Calculated properties

At the r2SCAN level, dolomite-type SrMgC2O6 (-2% biaxial strain in the (0001) plane) shows a volume of 11.3 Å³/atom.
According to SCAN+rVV10, lithium triniobate (LiNb3O8) (space group Cm, no. 8) has a volume of 13.2 Å³/atom. Measurements on LiNb3O8 (P21/c) find a volume of 11.39 Å³/atom (diffraction).
At the HISS level, Cd5HgS4Te2 (space group P3m1, no. 156) shows a volume of 28.1 Å³/atom.
At the SevenNet-0 (machine-learned potential) level, Pd3Ni3CuAu2In3 (space group P-1, no. 2) (remark: doubtful: it relaxed to a cell whose proportions differ from the given one's by over 8%) shows a volume of 15.6 Å³/atom.
At the r2SCAN level, Y2CN2O2 (space group P-3m1, no. 164) shows a volume of 13.9 Å³/atom.
According to LDA, zinc blende aluminum monophosphide (-2.4% biaxial strain in the (111) plane) has a volume of 19.4 Å³/atom.
At the HSE06 level, NiAuSn (space group I4/mmm, no. 139) (+1.5% uniaxial strain along [100]) shows a volume of 17.3 Å³/atom.
According to vdW-DF2, CsKRb2Mg4As4 (space group I4mm) has a volume of 30.9 Å³/atom.
According to vdW-DF2, Al2B3N5 (space group R3m, no. 160) (at 5 GPa) has a volume of 8.0 Å³/atom.
According to LAK, LiTaN2 (space group I-42d, no. 122) has a volume of 13.4 Å³/atom.
At the MACE-MPA-0 (machine-learned potential) level, Zr3VCo2 (space group Fmm2, no. 42) shows a volume of 17.2 Å³/atom.
According to r2SCAN+SOC, ScZnGa5 (space group P4/mmm, no. 123) has a volume of 17.6 Å³/atom.
According to r2SCAN, CaWO4 (space group I41/a) has a volume of 13.0 Å³/atom. As measured, it has a volume of 13.03 Å³/atom (diffraction).
At the PET-OMat-S (machine-learned potential) level, Li3CuCl4 (space group I-42m, no. 121) shows a volume of 20.5 Å³/atom.
According to MACE-MPA-0 (machine-learned potential), SrLaIr (space group Cmcm, no. 63) has a volume of 33.5 Å³/atom.
According to LDA, Y3IrAg2 (space group P-3m1, no. 164) has a volume of 20.9 Å³/atom.
At the PBEsol level, Cd3Hg2Te5 (space group I-4m2) shows a volume of 34.4 Å³/atom.
At the r2SCAN level, EuFCl (space group P4/nmm, no. 129) shows a volume of 19.4 Å³/atom.
According to mBEEF, MgAs2 (space group I4122, no. 98) (at 4 GPa) has a volume of 22.2 Å³/atom.
At the PBEsol level, CaMnRhP2 (space group I-4m2) shows a volume of 14.9 Å³/atom.
According to HSE06, Ag2CdSiSe2Te2 (space group C2, no. 5) has a volume of 28.7 Å³/atom.
According to BEEF-vdW, SnMo3Se2Te6 (space group P3m1, no. 156) has a volume of 27.2 Å³/atom.
According to HSE06, AlPd2 (space group I4/mmm, no. 139) has a volume of 14.4 Å³/atom.
At the PBEsol level, Al3SbSe2 (space group Immm, no. 71) (at 0.5 GPa) shows a volume of 20.6 Å³/atom.
According to r2SCAN, TiAgCu4 (space group F-43m, no. 216) has a volume of 13.2 Å³/atom.
According to r2SCAN, WPd4 (space group I4/mmm, no. 139) has a volume of 15.0 Å³/atom.
At the PBEsol level, NaAlSe2 (space group C2/c, no. 15) shows a volume of 24.0 Å³/atom.
At the PBEsol level, Sc4La3BiO12 (space group P1, no. 1) (+1% biaxial strain in the (001) plane) shows a volume of 13.4 Å³/atom.
At the PET-OMAD-S (machine-learned potential) level, Zn2STe (space group I-42d, no. 122) shows a volume of 23.2 Å³/atom.
At the r2SCAN level, HfZrCTe (space group P-6m2) shows a volume of 17.9 Å³/atom.
At the HSE06 level, Pb2SnSeTe2 (space group C2, no. 5) shows a volume of 32.2 Å³/atom.
At the N12 level, K2ZnSe2 (space group Ibam, no. 72) shows a volume of 29.2 Å³/atom.